First-principles data

SevenNet-0 (machine-learned potential) gives ordered Ga0.5Al0.5N (space group P3m1) (in the unit cell of InAlN2) a lowest optical phonon at the zone centre (negative if imaginary) of 177.3 cm⁻¹.

SevenNet-l3i5 (machine-learned potential) predicts that RbLaTi2S6 (space group P4/mmm) has a lowest optical phonon at the zone centre (negative if imaginary) of -93.05 cm⁻¹.

PET-OMat-S (machine-learned potential) gives Tl3PBr6 (space group Fm-3m) (at 1.5 gigapascals) a volume of 33.6 Å³/atom.

DFT-LDA gives Ba2TiVS6 (space group P-3m1) (remark: doubtful) a density of states within about 0.2 eV of the Fermi level of 0.326 states/eV per atom.

PW91 gives ordered KIn1.5Ga1.5 (space group R3m) a volume of 28.0 Å³/atom.

DFT (PBE) predicts that Hf2TiCrN4 (space group P2/m) has a net magnetic moment of 0.00 μB/atom.

RPBE gives Ge4P2BrI (space group Cm) (remark: doubtful: it includes the strain energy of another functional's geometry) a formation energy of 0.09 eV/atom.

DFT (PBEsol) gives a freestanding sheet of LiBiBr4 a lattice constant a of 4.044 Å, a lattice constant b of 6.937 Å, a mean distance to the nearest neighbour of 2.779 Å, a height between the outermost atoms of 3.354 Å, a shortest distance from Bi to its first shell of neighbours of 2.819 Å and a longest distance from Bi to its first shell of neighbours of 2.887 Å.

optB88-vdW gives NaNbO2 (space group R-3m) a calculated band gap of 0.00 eV.

When In0.5Ga0.5N (alloy, wurtzite, P63mc) is measured, the band gap is 1.75 eV (film, 295 K, optical absorption). DFT (PBE) predicts that ordered In0.5Ga0.5N (space group P3m1) (at 6 gigapascals) has a calculated smallest direct gap of 0.344 eV.

PET-OMat-S (machine-learned potential) gives rock-salt ZrN (space group Fm-3m) (+3% uniaxial strain along [111]) an energy relative to the unstrained cell of 8.864 meV/atom and a uniaxial stress, positive in tension of 8.005 GPa.

r2SCAN meta-GGA predicts that LaPt3Ga2 (space group P6/mmm) ((0001) in-plane biaxial strain of +3%, no out-of-plane cell relaxation) has a density of states within about 0.2 eV of the Fermi level of 0.374 states/eV per atom, an energy relative to the unstrained cell of 32.87 meV/atom and a mean in-plane stress, positive in tension of 8.867 GPa.

DFT (PBEsol) predicts that HfZr2V2N5 (space group R-3m) (under biaxial strain of +1.5% in the (11-20) plane) has a density of states within about 0.2 eV of the Fermi level of 0.511 states/eV per atom, an energy relative to the unstrained cell of 7.197 meV/atom and a mean in-plane stress, positive in tension of 7.549 GPa.

HSE06@PBE predicts that ordered Ge0.25Si0.75O2 (space group P-4) (under uniaxial strain of +2% in the [100] direction) has a calculated band gap of 7.06 eV.

DFT (PBEsol) gives HfRhGe (space group P-62m) (-3% biaxial strain in the (0001) plane, other dimensions held) a density of states within about 0.2 eV of the Fermi level of 0.549 states/eV per atom, an energy relative to the unstrained cell of 42.54 meV/atom and a mean in-plane stress, positive in tension of -15.32 GPa.

DFT (PBEsol) predicts that TiRuO4 (space group P-421m) (under biaxial strain of -0.5% in the (100) plane) has a volume of 10.3 Å³/atom.

RPBE gives Ru2NbVN4 (space group Cm) (under biaxial strain of +2.4% in the (001) plane) a density of states within about 0.2 eV of the Fermi level of 0.567 states/eV per atom.

GFN1-xTB (tight binding) predicts that Ti6CN5 (space group C2/m) (under biaxial strain of +3% in the (001) plane) has an energy relative to the unstrained cell of 21.41 meV/atom and a mean in-plane stress, positive in tension of 10.77 GPa.

DFT (PBEsol) gives ScGaO3 (space group C2/m) (remark: without LO-TO splitting) a highest zone-center phonon frequency of 723 cm-1.

r2SCAN meta-GGA predicts that Zr2Ti2Pt3Si5 (space group C2) has a volume of 16.2 Å³/atom.

PET-OMAD-S (machine-learned potential) gives nitratine (NaNO3) (space group R-3c) (under biaxial strain of -2.4% in the (0001) plane) an energy relative to the unstrained cell of 2.980 meV/atom and a mean in-plane stress, positive in tension of -1.596 GPa.

PET-OMat-S (machine-learned potential) gives Pd4Au3Ag2Sn3 (space group P-3m1) a formation energy of -0.26 eV/atom.

DFT (PBEsol) gives Cu3Au-type Pd3Sn (remark: without LO-TO splitting) a highest zone-center phonon frequency of 207 cm-1.

DFT (PBE) gives Co3Ni2Si10 (space group C2/m) (+1.5% uniaxial strain along [010]) a volume of 13.0 Å³/atom.